DFT results

MS2, Reuss's bound, as under hydrostatic pressure predicts that α-bismuth selenide has a K0 of 15 GPa. Experimentally, Bi2Se3 (R-3m) has a bulk modulus of 32.9 GPa (powder, equation-of-state fit).
HSEsol gives monoclinic Cu2GeS3 (space group Cc) a K0 of 85 GPa.
PBE0 gives PbTaSe2 (space group P-6m2) a net magnetic moment μ of 0.05 Bohr magnetons per atom.
PBE0 predicts that C15 HoIr2 has a V/N of 17.5 Å^3/atom. Measurements on it find a volume of 17.51 Å³/atom (diffraction).
PBE+U gives KVO3 (potassium metavanadate) (space group Pbcm) a ΔHf of -2.44 eV atom⁻¹. In the lab, it shows a formation enthalpy of -1170 kJ/mol (orthorhombic).
LAK gives Fe3Si (triiron silicide) (space group Fm-3m) a ΔHf of -0.03 eV atom⁻¹. Experimentally, it has a formation enthalpy of -94.1 kJ/mol (298 K).
DFT (r2SCAN) predicts that NaYbS2 (space group R-3m) has a lattice parameter along the a axis of 3.946 Å and a unit cell dimension c of 19.457 Å. Experiment gives it a = 3.904 Å (tabulated as the in-plane octahedron edge).
vdW-DF-cx predicts that CsCu2I3 (space group Cmcm) has a theoretical energy gap of 1.89 eV.